* ordered In0.5Al0.25Ga0.25P0.25As0.75 (Cm): DFT-HSE06 softest optical mode frequency at q = 0 (negative if unstable) 72.95 cm^-1
* LuCuGe (P6_3/mmc), cell parameters taken from LuCuSi: DFT-HSE06 softest optical mode frequency at q = 0 (negative if unstable) -69.63 cm^-1
* tau-MnAl (P4/mmm): DFT (LDA) (remark: doubtful: it relaxed to a cell whose proportions differ from the given one's by over 8%) softest optical mode frequency at q = 0 (negative if unstable) 313.4 cm^-1
* CuCd2GaSe4 (I-4), (110)-plane biaxial strain: -3.6%, cell clamped out of plane: DFT-PBEsol softest optical mode frequency at q = 0 (negative if unstable) 30.17 cm^-1
* ordered Cd0.8Zn0.2S (I-4m2): Stillinger-Weber (force field) softest optical mode frequency at q = 0 (negative if unstable) 59.38 cm^-1
* NbRhCu4 (F-43m): DFT-r2SCAN softest optical mode frequency at q = 0 (negative if unstable) 99.06 cm^-1
* Li2CdSnS4 (I-42m), -3% (001) biaxial strain: DFT-PBEsol softest optical mode frequency at q = 0 (negative if unstable) 68.52 cm^-1, average ε∞ 5.237, long-wavelength refractive index n∞ averaged over polarisation directions 2.288, optical birefringence (extraordinary minus ordinary) -0.071
* Pd3Au (I4/mmm), (100)-plane biaxial strain: -2.25%, cell clamped out of plane: EAM (force field) softest optical mode frequency at q = 0 (negative if unstable) 126.2 cm^-1
* Ta2NbN3 (Ima2): PET-OMat-S (machine-learned potential) softest optical mode frequency at q = 0 (negative if unstable) 156.0 cm^-1
* orthorhombic LaScO3, under uniaxial strain of -1.2% in the [010] direction: DFT-PBEsol softest optical mode frequency at q = 0 (negative if unstable) 90.06 cm^-1, average ε∞ 5.083, long-wavelength refractive index n∞ averaged over polarisation directions 2.255; vs expt.: LaScO3 (Pnma): refractive index = 2.11 (film, ellipsometry at 400 nm)
* Ta4Au (I4/m): HISS softest optical mode frequency at q = 0 (negative if unstable) 106.5 cm^-1
* Ga3AlPAs3 (Pmm2): DFT-r2SCAN softest optical mode frequency at q = 0 (negative if unstable) 77.17 cm^-1, average ε∞ 10.10, long-wavelength refractive index n∞ averaged over polarisation directions 3.177
* Ca3SnF2 (Cmcm), (001)-plane biaxial strain: +1.6%, cell clamped out of plane: DFT-r2SCAN softest optical mode frequency at q = 0 (negative if unstable) 55.34 cm^-1
* ordered Cs0.2Rb0.8Cl (Immm): DFT-PBEsol softest optical mode frequency at q = 0 (negative if unstable) 35.05 cm^-1, average ε∞ 2.416, long-wavelength refractive index n∞ averaged over polarisation directions 1.554
* Cd2AlNO2 (Cmc21): DFT-r2SCAN softest optical mode frequency at q = 0 (negative if unstable) 72.61 cm^-1
* chalcopyrite CuBSe2 (I-42d), +1% (001) biaxial strain: DFT-PBEsol softest optical mode frequency at q = 0 (negative if unstable) 73.12 cm^-1
* Cs4HCl2Br (P2/m): DFT-PBEsol softest optical mode frequency at q = 0 (negative if unstable) 26.94 cm^-1, average ε∞ 2.662, long-wavelength refractive index n∞ averaged over polarisation directions 1.632
* LaNiO3 (Imma), strained +0.75% in shear between [010] and [001]: DFT-PBEsol softest optical mode frequency at q = 0 (negative if unstable) 81.77 cm^-1
* NaInSnF6 (P312), (0001)-plane biaxial strain: +1%, cell clamped out of plane: SevenNet-0 (machine-learned potential) softest optical mode frequency at q = 0 (negative if unstable) 40.34 cm^-1
* MgSc3O (Pmmm): DFT-PBEsol softest optical mode frequency at q = 0 (negative if unstable) 158.6 cm^-1, electron-phonon coupling parameter 0.215, electron mean free path at room temperature 7.452 nm
* hexagonal Pd2Ge, +1% (0001) biaxial strain: SevenNet-l3i5 (machine-learned potential) softest optical mode frequency at q = 0 (negative if unstable) 37.71 cm^-1
* Mo2RuAl (Immm): DFT-PBEsol softest optical mode frequency at q = 0 (negative if unstable) 130.6 cm^-1, electron-phonon coupling parameter 0.380, electron mean free path at room temperature 9.861 nm
* Mo2TiSi3 (Amm2), under uniaxial strain of +0.75% in the [010] direction: DFT-PBEsol softest optical mode frequency at q = 0 (negative if unstable) 98.58 cm^-1
* Mn2B2Si (Cmmm), -0.8% biaxial strain in the (001) plane: DFT-HSE06 softest optical mode frequency at q = 0 (negative if unstable) 170.1 cm^-1